First-principles data

compound & space group & case & theory & remark & result & measured \\
\hline
AgAl3 & P4/mmm & -3% biaxial strain in the (001) plane & GGA-PBEsol & - & strain energy 18.95 meV/atom; mean in-plane stress (negative in compression) -6.599 GPa & - \\
HfSTe & - & nanosheet, +2.4% biaxial strain in its plane & GGA-PBE & doubtful: the gap is so narrow that the bands may be crossed or inverted & calculated band gap 0.06 eV & - \\
CdSnSeTe & Pmm2 & - & PBE+D3(BJ) & without LO-TO splitting & ω$_{max}$(Γ) 131 cm⁻¹ & - \\
Hf$_{2}$TiCN$_{2}$ & P3m1 & - & PET-OMAD-S (machine-learned potential) & - & C$_{44}$ 195.2 GPa; Poisson's ratio (Voigt–Reuss–Hill average) 0.219; v$_{L}$ (polycrystal) 6.460 km/s; v$_{t}$ (polycrystal) 3.875 km/s; elastic Debye temperature θ$_{D}$ 574.0 K & - \\
Pb$_{2}$GeS$_{3}$ & P-3m1 & +2.4% biaxial strain in the (0001) plane, other dimensions held & GGA-PBE & - & strain energy 10.61 meV/atom; mean in-plane stress (negative in compression) 2.767 GPa & - \\
TiGaAl$_{2}$Sb$_{4}$ & P-4m2 & - & PET-OMat-S (machine-learned potential) & - & cell volume per atom 30.7 A^3/atom & - \\
GaAl3O6 & R3 & - & HSE06@PBE & - & calculated minimum direct band gap 6.360 eV & GaAl3O6 (alloy, R-3c): band gap 7.88 eV (film, XPS energy-loss onset) \\
InGa$_{3}$O$_{6}$ & Cm & at 3 GPa & GGA-PBEsol & - & calculated band gap 1.86 eV & In0.5Ga1.5O3 (alloy, monoclinic beta-Ga2O3 type (dominant), C2/m): band gap 4.55 eV (film) \\
NiCuIn$_{3}$ & P3m1 & - & GGA-PBE & - & ρλ figure of merit for c-axis transport 20.23 10⁻¹⁶ Ω m² & - \\
Pb$_{4}$S$_{2}$TeSe & Pm & - & DFT-LDA & - & E$_{f}$ -0.48 eV per atom & - \\
SnTiSSe$_{3}$ & - & nanosheet & GGA-PBEsol & - & density of electronic states g(E) within roughly 0.2 eV on either side of the Fermi level 0.207 states/eV per atom & - \\
magnesium aluminate (MgAl$_{2}$O$_{4}$) & Imma & - & DFT-LDA & - & calculated band gap 4.70 eV & - \\